PBEsol+DMFT predicts that tetragonal Bi$_2$CoLa (P4/nmm, no. 129) has a largest long-lived d-shell local moment in the paramagnetic state of 0.809 μB, a maximum instantaneous local moment of a d shell of 1.554 μB and a m*/m$_{band}$ of 2.535.
MS0 predicts that Pd4Ag5 (C2/m) (+1.5% biaxial strain in the (001) plane) has a density of states within about 0.2 eV of the Fermi energy of 0.407 states/eV per atom.
r2SCAN predicts that A15 AuTa$_3$ (-2.4% uniaxial strain along [110]) has a crystal density of 17.42 g cm⁻³, an average nearest-neighbour interatomic distance of 2.674 angstrom, a minimum first-shell distance around Ta of 2.597 angstrom, a d$_{max}$ from Ta to its first coordination shell of 3.253 angstrom and a mean lateral strain ε$_{lat}$ of 0.929 %.
PBEsol predicts that UMo2 (Cmcm) has a density of states within about 0.4 eV of the Fermi energy of 1.878 states/eV per atom.
r²SCAN+D3(BJ) gives thiourea (thiocarbamide) phase VI (at 4 GPa) a d$_{max}$ from S to its first coordination shell of 1.705 angstrom and a (V − V$_0$)/V$_0$ of -15.78 %.
HSE06 predicts that tetragonal AgAs$_2$BaCu (P4/nmm, no. 129) has a cell volume per atom of 21.5 Å³ per atom.
PBEsol predicts that stannite CZGeS has a formation energy from the elements of -0.49 eV/atom.
r2SCAN gives tetragonal Cd$_2$CuPd$_5$ (I4/mmm, no. 139) a formation energy from the elements of -0.26 eV/atom.
PBEsol predicts that orthorhombic Co$_6$MnRu$_5$ (Cmmm, no. 65) has a cell volume per atom of 11.5 Å³ per atom.
PBEsol predicts that MgPdGa (P21/c) has a cell volume per atom of 17.0 Å³ per atom.
r2SCAN predicts that tetragonal cupric molybdate (P4/nbm, no. 125) has a reflectance R at λ = 589 nm of 20.90 %, a refractive index at 589 nm of 2.599, an imaginary part of the refractive index at 589 nm of 0.436 and a refractive index at 193 nm of 2.138.
SevenNet-l3i5 (machine-learned potential) gives CuNi2In (I-4m2) a lowest Γ-point phonon frequency excluding acoustic modes (imaginary reported as negative) of 106.8 cm-1.
rev-vdW-DF2 gives rhombohedral zinc diphosphide (R3m, no. 160) a lowest Γ-point phonon frequency excluding acoustic modes (imaginary reported as negative) of 85.66 cm-1.
HLE17 gives lead hafnium niobium oxide (Pb2HfNbO6) (#139) a density of states within about 0.4 eV of the Fermi energy of 0.397 states/eV per atom.
r²SCAN+D3(BJ) gives La3Al15Ti5O37 (Cc) (remark: doubtful: the cell isn't fully relaxed) a formation energy from the elements of -3.30 eV/atom.
DD-r²SCANH predicts that monoclinic AlGaO$_3$ (C2/c, no. 15) (+0.8% biaxial strain in the (001) plane) has a computed direct band gap of 6.434 eV. In the lab, AlGaO3 (alloy, R-3c) shows a band gap of 6.45 eV (film, XPS energy-loss onset).